| formula | symmetry | system | functional | remark | formation energy [eV/atom] | measured |
|---|---|---|---|---|---|---|
| ordered Hf0.6Zr0.4N | C2/m, no. 12 | - | DFT (r2SCAN) | - | -2.00 | - |
| ordered Ga0.5Al0.5Sb0.375As0.625 | Pm, no. 6 | - | RPBE | doubtful: it includes the strain energy of another functional's geometry | -0.29 | - |
| ordered In0.75Ga0.25Se | P3m1, no. 156 | - | DFT (LDA) | doubtful: it includes the strain energy of another functional's geometry | -0.49 | - |
| Sc5AlN6 | C2/m, no. 12 | - | PET-OMat-S (machine-learned potential) | - | -1.80 | - |
| ordered In0.5Ga0.5P0.5As0.5 | Pmm2, no. 25 | - | PET-OMAD-S (machine-learned potential) | - | -0.25 | - |
| In3Ga3WO12 | R3, no. 146 | - | DFT-PBEsol | - | -1.83 | - |
| Sc2GaN3 | Immm, no. 71 | - | DFT-PBEsol | doubtful: it includes the strain energy of another functional's geometry | -1.40 | - |
| ordered TiS0.2SeTe0.8 | P3m1, no. 156 | - | r2SCAN+rVV10 | doubtful: it includes the strain energy of another functional's geometry | -1.12 | - |
| W2MoSnS8 | P-6m2 | - | MACE-MPA-0 (machine-learned potential) | doubtful: it includes the strain energy of another functional's geometry | -0.56 | - |
| PbSi3C2Ge2 | P3m1, no. 156 | - | DFT (r2SCAN) | doubtful: it includes the strain energy of another functional's geometry | 0.19 | - |
| Hf3CN2 | C2/m | - | DFT-PBEsol | - | -1.71 | - |
| Ta3Nb4WC4 | P3m1, no. 156 | - | MACE-MPA-0 (machine-learned potential) | - | -0.51 | - |
| ordered MgGe0.5Si0.5O3 | R3, no. 146 | - | SevenNet-0 (machine-learned potential) | - | -2.44 | - |
| In3Li5O4 | C2/m | - | vdW-DF-cx | - | -1.24 | - |
| L10 NiCu | - | - | DFT-PBE | doubtful: it includes the strain energy of another functional's geometry | 0.07 | - |
| ordered Mg0.5Zn0.5SiO3 | Cm, no. 8 | - | DFT-PBEsol | - | -2.35 | - |
| CoNiB | Ima2, no. 46 | - | DFT (r2SCAN) | doubtful: it includes the strain energy of another functional's geometry | -0.20 | - |
| GeBiSbSe4 | R3m | - | DFT (LDA) | - | -0.08 | - |
| ordered PtPdGe0.5Si0.5 | Cm, no. 8 | - | rev-vdW-DF2 | doubtful: it includes the strain energy of another functional's geometry | -0.45 | - |
| PtNiGeSi | Pmn2_1, no. 31 | - | DFT-PBEsol | - | -0.54 | - |
| Bi4Te2Se | R-3m, no. 166 | - | DFT-PBE | doubtful: it includes the strain energy of another functional's geometry | -0.20 | - |
| YAl2 | Fd-3m | - | DFT (r2SCAN) | - | -0.60 | formation enthalpy -160.4 kJ/mol (Calvet calorimetry) |
| HfMoN2 | P-6m2, no. 187 | - | DFT (r2SCAN) | - | -1.03 | - |
| ordered Ta0.5Nb0.5TiO4 | Pmmm, no. 47 | - | DFT (LDA) | doubtful: it includes the strain energy of another functional's geometry | -3.21 | - |
| AuZr2 | I4/mmm, no. 139 | - | PET-OMAD-S (machine-learned potential) | - | -0.43 | - |
| SrHfBi2Sb2 | Aem2, no. 39 | - | WC | doubtful: it includes the strain energy of another functional's geometry | -0.33 | - |
| Al2Se2Te | R-3m | - | SevenNet-0 (machine-learned potential) | doubtful: it includes the strain energy of another functional's geometry | -0.68 | - |
| Ru2CoNiSi8 | R3m | - | DFT (LDA) | doubtful: it includes the strain energy of another functional's geometry | -0.44 | - |
| VPt2Te6 | - | 2D sheet | DFT-PBE | - | -0.30 | - |
| Li2AuAgSn2 | P-6m2 | - | RPBE+D3 | - | -0.26 | - |
| ordered SnSSe0.75Te0.25 | Pm, no. 6 | - | r2SCAN+rVV10 | - | -0.45 | - |
| Rb2InNiF6 | Fm-3m, no. 225 | - | PBE+U | - | -2.63 | - |